CuPt-ordered Ga₂AsP in R3m, No. 160
functional: GGA-PBEsol
remark: without LO-TO splitting
highest-frequency Γ mode without LO–TO splitting: 351 cm⁻¹

CuAu-type CuInS₂
functional: PET-OMat-S+D3(BJ) (machine-learned potential)
remark: without LO-TO splitting
highest-frequency Γ mode without LO–TO splitting: 306 cm⁻¹
measured: CuInS2 (I-42d): highest zone-centre phonon 328 cm⁻¹ (infrared spectroscopy)

rhombohedral Ga1 In1 O4 Zn1 in R3m, No. 160, +1% [0001] uniaxial strain
functional: r²SCAN
remark: without LO-TO splitting
highest-frequency Γ mode without LO–TO splitting: 638 cm⁻¹

rhombohedral In4 N4 S1 Zn1 in R3m, No. 160
functional: BEEF-vdW
remark: without LO-TO splitting
highest-frequency Γ mode without LO–TO splitting: 558 cm⁻¹